Simulation summary

DFT-LDA predicts that Zr3AlN (space group Cmcm) (-1.5% uniaxial strain along [001]) has a D(E) averaged from about 0.2 eV below to about 0.2 eV above EF of 0.644 states/eV per atom. RPA@r²SCAN gives GeSe (space group F-43m) a total energy with respect to the Pmma structure of 439.3 meV atom⁻¹. EAM (force field) predicts that MgFePd6 (space group P4/mmm) (-1% biaxial strain in the (001) plane) has a mean atomic volume of 15 Å3/atom. hybrid DFT (HSE06) gives ScTe (space group P63/mmc) (+2% biaxial strain in the (0001) plane) a mean atomic volume of 25 Å3/atom. Experimentally, unstrained ScTe (P63/mmc) has a volume of 24.71 Å³/atom (293 K, diffraction). r²SCAN+rVV10 gives VO (space group P4/nmm) a computed energy gap of 0.0 eV. MVS predicts that Mn7CuN2 (space group P4/mmm) has a D(E) averaged from about 0.2 eV below to about 0.2 eV above EF of 0.570 states/eV per atom, a degree of spin polarisation around EF of -47.57 % and a largest atomic spin magnetic moment of 4.002 Bohr magnetons. r²SCAN+rVV10 gives Si2H7NS (space group Cc) (+0.75% biaxial strain in the (001) plane) a strain energy of 0.134 meV atom⁻¹ and an average in-plane stress (σxx + σyy)/2 (tensile > 0) of 0.199 GPa. SevenNet-l3i5 (machine-learned potential) gives ScMnGa (space group P4/nmm) a G_VRH of 27.46 GPa, an isotropic Young's modulus in the Voigt–Reuss–Hill (VRH) scheme of 74.55 GPa, a C11 of 96.45 GPa, a C12 of 83.48 GPa, a C13 of 70.72 GPa and a C33 of 151.3 GPa. DFT (PBEsol) gives CoNi5Cu4 (space group P4/mmm) a formation energy per atom of 0.0 eV per atom. rev-vdW-DF2 gives SrSc2O4 (space group C2/m) a mean atomic volume of 14 Å3/atom. MS-B86bl predicts that Co2BiCu2In (space group P3m1) (remark: doubtful: it includes the strain energy of another functional's geometry) has a formation energy per atom of 0.3 eV per atom. r²SCAN+D3(BJ) gives beta-PbO a mean atomic volume of 19 Å3/atom. Experiment gives it a volume of 19.30 Å³/atom (diffraction).